Computed values

r²SCAN run on Ti4In2ON (space group P-3m1) finished: compression modulus = 152 GPa
r²SCAN run on MoTi2Sb (space group #123) finished: compression modulus = 153 GPa
r²SCAN run on Fe8MgSc3 (space group #160) finished: compression modulus = 114 GPa
r²SCAN run on InPtTi6 (space group #200) finished: compression modulus = 129 GPa
r²SCAN run on AlNbTi2B8 (space group #191) finished: compression modulus = 245 GPa
r²SCAN run on Na4Sn4C6O12F6 (space group #2) finished: compression modulus = 22 GPa
r²SCAN run on Zr2Cu5Zn12 (space group R-3m) finished: compression modulus = 123 GPa
r²SCAN run on La3Cu2Ag2 (space group C2/m) finished: compression modulus = 57 GPa
r²SCAN run on AlB2-type Al2Th finished: compression modulus = 91 GPa
r²SCAN run on Mn2Zr (space group #194) finished: compression modulus = 85 GPa; vs experiment: bulk modulus = 150 GPa (powder, high-pressure X-ray diffraction)
r2SCAN+U run on Co10Ge3O16 (space group R-3m) finished: compression modulus = 182 GPa
r²SCAN run on PtNi2S4 (space group #74) finished: compression modulus = 102 GPa
r2SCAN+rVV10 run on C4H7KO6 (space group Cc) finished: compression modulus = 29 GPa
r²SCAN run on V2ScRb3O8 (space group #164) finished: compression modulus = 57 GPa
r²SCAN run on V4InC2S (space group P-6m2) finished: compression modulus = 179 GPa
r²SCAN run on Sr4PtN (space group C2/c) finished: compression modulus = 34 GPa
r2SCAN+rVV10 run on Bi2BaF12 (space group #1) finished: compression modulus = 22 GPa
r²SCAN run on IrCoHf2 (space group #225) finished: compression modulus = 185 GPa
r²SCAN run on InSrBaSbO6 (space group #216) finished: compression modulus = 153 GPa
r2SCAN+U run on BaSrFe4O8 (space group P-31m) finished: compression modulus = 95 GPa
r2SCAN+rVV10 run on CdAlSbS (space group R3m) finished: compression modulus = 58 GPa
r²SCAN run on La4Co3 (space group R-3m) finished: compression modulus = 44 GPa
r²SCAN run on Mg2TeS4 (space group #43) finished: compression modulus = 47 GPa
r²SCAN run on SnCu4Mn (space group #216) finished: compression modulus = 126 GPa